How well do first-principles methods describe TaRuSi (Ima2)?

### Band gap
| source | value | notes |
|---|---|---|
| DFT-PBEsol | 0.00 eV | calculated |
| LAK | 0.00 eV | calculated |
| DFT-PBE | 0.00 eV | calculated |
| DFT-r2SCAN | 0.00 eV | calculated |
| r²SCAN+rVV10 | 0.00 eV | calculated |
| rev-vdW-DF2 | 0.00 eV | calculated |
| lab | 0 eV | a metal, no gap |